Cd2ZnSeTe2 (space group I-4m2, No. 119) by Stillinger-Weber (force field) -> volume 30 Å³ per atom
ScInAlN3 (space group P3m1, No. 156) by DFT-PBEsol (remark: without LO-TO splitting) -> highest phonon wavenumber at q = 0 (without LO–TO splitting) 663 1/cm
tetragonal LaVO4 by DFT-PBEsol -> heat of formation -3.1 eV per atom
rock-salt ZrC (space group Fm-3m, No. 225), (001) in-plane biaxial strain of +1.5% by DFT-PBEsol -> volume 13 Å³ per atom; vs experiment: unstrained ZrC (Fm-3m): volume = 12.98 Å³/atom (298 K, diffraction)